Computed values

compound	symmetry	system	measured	method	calculated band gap E_g [eV]
WMoP2As2	Cm	(010) in-plane biaxial strain of +0.75%	-	BLYP	0.00
C7H3F2P	P21/m	-	-	HSE06+D3(BJ)	3.40
Li4MnVP3O12	P1	-	-	HSE	2.56
NaCrSe2	P-3m1	at 4.5 GPa	-	DSH	1.89
La5ScAs6	C2/m	-	-	GGA-PBEsol	0.00
HfFePd6	P4/mmm	lattice parameters set to HfTiPd6 values	-	HSE	0.00
Sc6PtS2	P-62m	-	-	HISS+SOC	0.00
FeCoAl2	P4/mmm	-	-	PBEsol+SOC	0.00
VC	P-6m2	-	VC (NaCl type, Fm-3m): band gap = 0 eV (a metal, no gap)	HSE	0.00
P	P42/mnm	-	P (black phosphorus (orthorhombic), Cmce): band gap = 0.33 eV (4.4 K, scanning tunneling spectroscopy)	AK13	0.00
Ba3SnS4	P4/mmm	-	-	HSE	1.52
YPt2Ni	P4/mmm	-	-	MS2	0.00
W2Au	C2/m	-	-	vdW-DF-cx	0.00
Ge4SeTe3	Pm	uniaxial strain ε = +0.8% along [100]	-	GW (G0W0 from HSE06)	0.26
Rb4HfSe4	I-42m	-	-	DFT-LDA	1.92
Ta6WSi	Pm-3	-	-	GGA-PBEsol	0.00
Ru4RhNi	P3m1	external pressure of 7.5 GPa	-	r²SCAN	0.00
IrCoPbO6	P-31m	-	-	r²SCAN	0.00
Magnéli phase W18O49	-	-	-	HSE12	0.00
Y3Pd4As4	Immm	lattice parameters set to Y3Co4As4 values	-	HSE	0.00
Na2BaSrB2O6	C2/m	ordered C2/m structure with 60% unlike-atom pairs	-	HSE	5.45
MgCrF5	C2/c	parallel magnetic moments	-	r2SCANh	4.03
Mg5Y	P4/mmm	-	-	HSE	0.00
Si3As4	P-43m	-	-	BLYP	0.81